AlTi$_2$O$_5$ (Cmc2$_1$)
functional: PBEsol+DMFT at 600 K
percentage of magnetic-ion-derived states at the poorer edge of the DMFT gap E$_g$, reported as 0 if E$_g$ is zero or set by a wide band: 65 %

CuTa$_2$S$_4$ (P3m1)
functional: r²SCAN+rVV10
ρ: 7.47 g/cm³
E$_{compound}$ − E$_{competing}$ phases: 30 meV atom⁻¹
cohesion energy: 5.80 eV/atom
electronic density of states at the Fermi level N(E$_F$): 0.31 per eV per atom

YAu3Ga2 (Pnma), (211) surface
functional: r2SCAN
WF: 4.30 eV

Mn2FeGe3 (Cmmm)
functional: r2SCAN
calculated band-gap energy: 0.00 eV

Mn2Pd7Sn3 (I4/mmm), (100) surface
functional: r2SCAN
specific surface energy: 1.16 J/m2

LiMnIrH6 (Cm)
functional: r2SCAN
ρ: 5.99 g/cm³
cohesion energy: 3.23 eV/atom

Ru3Al2Si4 (Cmcm)
functional: r2SCAN
calculated band-gap energy: 0.00 eV

wurtsalt ZnZrN$_2$
functional: r²SCAN+rVV10
bulk modulus K: 197 GPa

TiAsTe (Immm)
functional: r²SCAN+rVV10
bulk modulus K: 93 GPa

CeSi (Pnma)
functional: r2SCAN
V/N: 24.4 Å^3/atom
lab value: volume 24.42 Å³/atom (diffraction)

Ni$_2$ZnGe (Fm$\bar{3}$m)
functional: r²SCAN+rVV10
V/N: 11.7 Å^3/atom

rock-salt AgF (Fm-3m)
functional: HSE06
calculated smallest valence-to-conduction band separation at the same k-point: 3.07 eV
ρ: 6.74 g/cm³
E$_{compound}$ − E$_{competing}$ phases: -49 meV atom⁻¹
lab value: smallest direct gap 4.63 eV (single crystal, direct transition at zone centre), density 7.076 g/cm³ (rock salt (B1))

In$_2$GeS(110) (I$\bar{4}$2d)
functional: r²SCAN+rVV10
VBM depth below vacuum: 5.02 eV

MnNi$_9$Ga$_2$ (P4/mmm)
functional: r2SCAN
bulk modulus K: 195 GPa

NaCa$_3$Fe$_3$AlSi$_8$O$_{24}$ (P1)
functional: r²SCAN+U
ρ: 3.58 g/cm³
E$_{compound}$ − E$_{competing}$ phases: 1 meV atom⁻¹

chalcopyrite CdSnP$_2$
functional: r²SCAN+rVV10
relative total energy ΔE in the α-NaFeO$_2$ structure: 173 meV atom⁻¹